Computed values

Na₂Mn₂S₃ (C2/c); HSE06; calculated bandgap energy 3.45 eV
C₄H₂ON₃ClF₆ (P2₁/c); GW (G0W0 from r²SCAN); calculated bandgap energy 8.13 eV
AsTeBr (C2/m); HSE06; calculated bandgap energy 0.78 eV
ordered Na₀.₅Li₀.₅FeSn₂O₆ (C2); HSE06; calculated bandgap energy 3.49 eV
WMoO4 (P21); HSEsol; calculated bandgap energy 0.00 eV
cubic Zn₃N₂; r²SCANh; calculated bandgap energy 0.77 eV [measured: Zn3N2 (cubic anti-bixbyite, Ia-3): optical gap 1.31 eV (film, optical transmittance and reflectance)]
B8O (Cm); HSE06; calculated bandgap energy 3.15 eV
double perovskite Ba₂YBiO₆; HSE06; calculated bandgap energy 3.86 eV
SrAs2O6 (P-31m); HSE06; calculated bandgap energy 5.60 eV
HgZn₂Se₃ (Cc); GW (G0W0 from HSE06); calculated bandgap energy 1.77 eV
Fe (Im-3m), nonmagnetic calculation; r2SCAN; calculated bandgap energy 0.00 eV [measured: Fe (Im-3m): band gap 0 eV (a metal, no gap)]
CuIn₂PS₂ (I-4m2); HSE06; calculated bandgap energy 0.98 eV